First-principles data

tetragonal chromium(II) telluride (space group I4̄m2, No. 119) by HSE06 (remark: not the ground state; doubtful) -> computed energy gap 0.35 eV [expt.: CrTe (B8_1 (NiAs type), P63/mmc): band gap 0 eV (metallic, no gap)]
tetragonal ZrVCu₂Ga₄ (space group P4mm, No. 99), -3% [100] uniaxial strain by HSE06 -> DOS within ~0.2 eV of EF 0.412 states/eV per atom, strain-induced change in total energy 6.027 meV atom⁻¹, uniaxial stress (tension positive) -3.966 GPa
trigonal TiRuIr₂Si₅ (space group P3m1, No. 156) by PET-OMat-S (machine-learned potential) -> mean atomic volume 15.9 A^3/atom
C6H5NO3 (space group P21/m), at 4 GPa by r²SCAN+D3(BJ) -> electron band mass 1.43 m_0
monoclinic BeZnSe₂ (space group Cm, No. 8), +1.6% [010] uniaxial strain by PBEsol -> hole conductivity effective mass (directional harmonic mean) 0.327 m_0, strain-induced change in total energy 1.438 meV atom⁻¹, uniaxial stress (tension positive) 1.539 GPa
monoclinic SrCaIrGaO₆ (space group Cm, No. 8), +1% [001] uniaxial strain by HSE06 -> maximum local spin moment 1.235 μB
TiCo2As2 (space group P-3m1), +1% uniaxial strain along [1-100] by r2SCAN -> cell parameter a 3.802 Å, lattice parameter c 5.851 Å, crystallographic density Dx 7.207 g/cm3, mean NN distance 2.338 Å, shortest Ti–neighbor distance in the first coordination shell 2.637 Å, distance from titanium to the furthest atom in its first coordination sphere 2.652 Å
hexagonal CoWAs₂ (space group P6₃/mmc, No. 194) by r2SCAN -> formation enthalpy -0.10 eV per atom
Ni2MoS2Se4 (space group P3m1) by r²SCAN+rVV10 -> crystallographic density Dx 5.732 g/cm3, mean NN distance 2.392 Å, cell parameter a 3.289 Å, lattice parameter c 18.35 Å, average distance from the Ni site to its 6 nearest neighbors 2.375 Å
SrAu3Ga (space group P4/nmm) by PBEsol -> DOS within ~0.2 eV of EF 0.298 states/eV per atom, VRH shear modulus G 21.58 GPa, Young's modulus (Voigt–Reuss–Hill average) 59.42 GPa, single-crystal elastic constant C11 92.66 GPa, single-crystal elastic constant C12 62.92 GPa, single-crystal elastic constant C13 88.41 GPa
Pd3TeSSe4 (space group P3m1) by rev-vdW-DF2 -> mean atomic volume 20.2 A^3/atom
CaMnAsH (space group P4/nmm) by PBEsol -> orbital magnetic moment μL of the most magnetic species 0.029 μB, Poisson's ratio νH in the Hill approximation 0.220, polycrystalline P-wave velocity 5.376 km/s, polycrystalline transverse sound velocity 3.220 km/s, Debye temperature from elastic wave velocities 433.9 K
rhombohedral AgSmSe₂ (space group R3̄m, No. 166) by r²SCAN+SOC (remark: doubtful: the cells may be in different spin or electronic states, so their differences needn't come from the stated change) -> DOS within ~0.2 eV of EF 1.221 states/eV per atom, maximum absolute site-resolved orbital moment m_orb 1.040 μB
orthorhombic nickel(II) metavanadate (space group Cmmm, No. 65) by SevenNet-0 (machine-learned potential) (remark: without LO-TO splitting) -> maximum zone-center phonon frequency (no LO-TO splitting) 743 cm^-1
triclinic Ag₅PdAl (space group P1, No. 1), at a pressure of 4 GPa by optPBE-vdW -> computed energy gap 0.00 eV
orthorhombic Y₄Sb₃S (space group Pmm2, No. 25), +1.5% biaxial (100) strain at constant perpendicular cell length by r2SCAN -> mean NN distance 3.067 Å, shortest Y–neighbor distance in the first coordination shell 3.044 Å, distance from yttrium to the furthest atom in its first coordination sphere 3.166 Å
orthorhombic LuZn₂Ga (space group Cmcm, No. 63) by r2SCAN -> mean atomic volume 17.4 A^3/atom
L12 Ni3Ge (space group Pm-3m), at 9 GPa by PBEsol -> DOS within ~0.4 eV of EF 0.641 states/eV per atom
URuSb2 (space group P4/nmm) by LDA -> net magnetic moment μ 0.26 μB per atom
rhombohedral MgCd₂Zn₄Te₇ (space group R3m, No. 160), at a pressure of 1 GPa by PBEsol -> mean atomic volume 29.8 A^3/atom
monoclinic As₄Se₂S₃ (space group C2/c, No. 15), -3.6% [100] uniaxial strain by r²SCAN+rVV10 -> hole conductivity effective mass (directional harmonic mean) 0.378 m_0, median optical transition energy E_med 3.907 eV
Zr3NiGe2Si2 (space group Pmm2), on the lattice of Ti3NiGe2Si2 by PBEsol -> computed energy gap 0.00 eV
tetragonal TiMo₂Cu (space group P4mm, No. 99) by AM05 -> DOS within ~0.2 eV of EF 0.923 states/eV per atom, Fermi velocity averaged over the Fermi surface 2.466 10⁵ m/s
trigonal KNaZnCdBiSb (space group P3m1, No. 156) by PET-OMAD-S (machine-learned potential) -> single-crystal elastic constant C44 12.29 GPa, Poisson's ratio νH in the Hill approximation 0.268, polycrystalline P-wave velocity 2.707 km/s, polycrystalline transverse sound velocity 1.524 km/s, Debye temperature from elastic wave velocities 164.2 K
rhombohedral In₄BP₅ (space group R3m, No. 160), constrained to the Ga₄BP₅ lattice by r2SCAN -> DOS within ~0.2 eV of EF 0.021 states/eV per atom
monoclinic LaWO₄ (space group C2/c, No. 15), (010) biaxial strain, ε = +1% by PBEsol -> DOS within ~0.4 eV of EF 0.456 states/eV per atom, strain-induced change in total energy 1.821 meV atom⁻¹, average in-plane stress (tensile positive) 2.128 GPa
monoclinic Hg₃Bi₃Te₅Se (space group Cm, No. 8) by HSE06 (remark: doubtful: the cells may differ in a second way, such as a distortion that only some of them made, so their differences needn't come from the stated change) -> mean atomic volume 31.8 A^3/atom
tetragonal Ca₄Mg₄Si₃Ge (space group I4mm, No. 107), (001) biaxial strain, ε = +0.5% by PBEsol -> mean atomic volume 23.1 A^3/atom
tetragonal Be₂Cd₃SSe₄ (space group I4̄m2, No. 119), (001) biaxial strain, ε = -3% by HSE06 -> computed lowest direct bandgap 1.870 eV, strain-induced change in total energy 10.15 meV atom⁻¹, average in-plane stress (tensile positive) -2.456 GPa
InGa3O6 (space group Cm) by r2SCAN (remark: doubtful) -> hole conductivity effective mass (directional harmonic mean) 1.627 m_0
orthorhombic elemental nitrogen (space group Immm, No. 71), at a pressure of 4.5 GPa by r²SCAN+D3(BJ) -> computed lowest direct bandgap 7.301 eV [expt.: N2 (Pa-3): optical gap 8.5 eV (film, 6 K, VUV absorption)]
tetragonal TiNi₄S₄ (space group I4̄2m, No. 121) by LDA -> formation enthalpy -0.75 eV per atom